hybrid DFT (HSE06) run on Bi3SbO7 [P-1] finished: computed min. direct gap = 3.61 eV, computed E_g^SOC = 3.27 eV, computed min. direct gap (incl. SOC) = 3.35 eV [expt.: band gap 2.71 eV (powder, UV-vis diffuse reflectance)]
hybrid DFT (HSE06) run on Co2ZnCaF8 [Cmmm, no. 65] finished: computed min. direct gap = 5.16 eV
hybrid DFT (HSE06) run on PuYBa2O6 [C2/m, no. 12] finished: computed min. direct gap = 3.11 eV
hybrid DFT (HSE06) run on Zn2SrKF8 [I-4, no. 82] finished: computed min. direct gap = 0.19 eV